DFT results

| crystal | space group | experiment | functional | result |
|---|---|---|---|---|
| SrRh4As3 | P4/mmm | - | r²SCAN | width of the photon-energy range with hyperbolic dispersion 0.00 eV; mean ε2 over 800–2500 nm (interband only, no Drude term) 27 |
| CuF2 (copper(II) fluoride) | Pbca | CuF2 (monoclinic distorted rutile, P21/c): ordered moment 0.75 μB (for Cu, neutron powder diffraction) | HSE | max. abs. magnetic moment per Cu atom (within atomic spheres) 0.82 μB |
| PbCrTeO6 | C2 | - | r²SCAN shifted to the HSE06 gap | refractive index at 589 nm at 20° to the c axis 1.76; refractive index for 589 nm light polarised at an angle of 23° to the b-axis 2.24; refractive index at 589 nm for light polarized at 30° to a 2.37 |
| RhS2O6F2 | P-1 | - | r²SCAN+rVV10 | ratio of bulk modulus to shear modulus 1.61; longitudinal wave speed c_L 3.61 km s⁻¹; transverse sound velocity 2.10 km s⁻¹; Debye velocity 2.33 km s⁻¹; T_Debye 293 K; amorphous limit of the lattice thermal conductivity 0.78 W/m·K |